At the DFT-PBEsol level, KBiF6 (P42/mcm) shows a lattice parameter along the a axis of 5.407 Å, a c of 9.767 Å, a mass density of 4.210 g/cc, a mean NN distance of 2.091 Å, a shortest F nearest-neighbour distance of 2.016 Å and a longest F–neighbour distance in the first coordination sphere of 2.026 Å. According to PBE+D3(BJ), Mo<sub>3</sub>NbS<sub>8</sub> (P-6m2, no. 187) has a lattice parameter along the a axis of 3.186 Å, a c of 23.98 Å, a mass density of 5.022 g/cc and a mean NN distance of 2.415 Å. According to PBE+D3(BJ), elemental selenium (P3<sub>1</sub>21, no. 152) (under biaxial strain of +3% in the (0001) plane) has a lattice parameter along the a axis of 4.183 Å, a c of 5.056 Å, a mass density of 5.136 g/cc, a mean NN distance of 2.430 Å, a shortest Se nearest-neighbour distance of 2.430 Å and a longest Se–neighbour distance in the first coordination sphere of 2.430 Å. When unstrained Se (P3121) is measured, a = 4.3, c = 4.89 Å (diffraction). When unstrained Se (hexagonal-rhombohedral, P3121) is measured, the density is 4.792 g/cm³ (293 K). According to DFT-PBE, Al<sub>5</sub>In<sub>2</sub>As<sub>5</sub>Sb<sub>2</sub> (R3m, no. 160) (under biaxial strain of -2% in the (0001) plane) has a lattice parameter along the a axis of 4.162 Å, a c of 73.49 Å, a mass density of 4.441 g/cc, a mean NN distance of 2.516 Å, a shortest Sb nearest-neighbour distance of 2.613 Å and a longest Sb–neighbour distance in the first coordination sphere of 2.837 Å. At the DFT-PBEsol level, TiCo6Ge6 (P6/mmm) shows a lattice parameter along the a axis of 4.953 Å, a c of 7.627 Å, a mass density of 8.578 g/cc and a mean NN distance of 2.416 Å. According to DFT-PBE, Ge<sub>2</sub>SiN<sub>4</sub> (Imma, no. 74) (under biaxial strain of -2% in the (001) plane) has a lattice parameter along the a axis of 5.621 Å, a b-axis lattice constant of 5.649 Å, a c of 8.269 Å, a mass density of 5.802 g/cc, a mean NN distance of 1.896 Å and a shortest Ge nearest-neighbour distance of 1.874 Å. At the DFT-PBEsol level, Ni<sub>5</sub>PtGe<sub>2</sub>Si<sub>4</sub> (Pm, no. 6) shows a lattice parameter along the a axis of 5.701 Å, a b-axis lattice constant of 3.313 Å, a c of 7.878 Å, a mass density of 8.348 g/cc, a mean NN distance of 2.347 Å and an interaxial angle β in the conventional cell of 94.03 deg. At the DFT-PBEsol level, Ti<sub>2</sub>ZrPb<sub>3</sub>O<sub>9</sub> (Pm, no. 6) (uniaxial strain ε = -0.8% along [001]) shows a lattice parameter along the a axis of 5.812 Å, a b-axis lattice constant of 3.970 Å, a c of 8.865 Å, a mass density of 8.015 g/cc, a mean NN distance of 2.017 Å and a shortest Ti nearest-neighbour distance of 1.753 Å. At the DFT-PBEsol level, Ta<sub>4</sub>N<sub>5</sub> (I4/m, no. 87) shows a lattice parameter along the a axis of 6.827 Å, a c of 4.262 Å, a mass density of 13.27 g/cc, a mean NN distance of 2.100 Å, a shortest N nearest-neighbour distance of 2.070 Å and a longest N–neighbour distance in the first coordination sphere of 2.207 Å. In experiments on it, a = 6.835, c = 4.272 Å. At the DFT-PBEsol level, FeCu3 (P4/mmm) (-1.2% biaxial strain in the (001) plane) shows a lattice parameter along the a axis of 3.490 Å, a c of 3.734 Å, a mass density of 8.998 g/cc, a mean NN distance of 2.468 Å, a shortest Fe nearest-neighbour distance of 2.468 Å and a longest Fe–neighbour distance in the first coordination sphere of 2.556 Å. At the PBE+D3(BJ) level, Hf<sub>2</sub>SSe<sub>3</sub> (P3m1, no. 156) (under biaxial strain of -0.5% in the (0001) plane) shows a lattice parameter along the a axis of 3.673 Å, a c of 12.04 Å, a mass density of 7.388 g/cc, a mean NN distance of 2.623 Å, a shortest Hf nearest-neighbour distance of 2.541 Å and a longest Hf–neighbour distance in the first coordination sphere of 2.674 Å. At the DFT-PBEsol level, AlMo<sub>4</sub>S<sub>8</sub> (F-43m, no. 216) shows a lattice parameter along the a axis of 9.662 Å, a mass density of 4.913 g/cc, a mean NN distance of 2.310 Å, a shortest Al nearest-neighbour distance of 2.268 Å and a longest Al–neighbour distance in the first coordination sphere of 2.268 Å. Experiment gives it a = 9.729 Å (300 K, X-ray powder diffraction).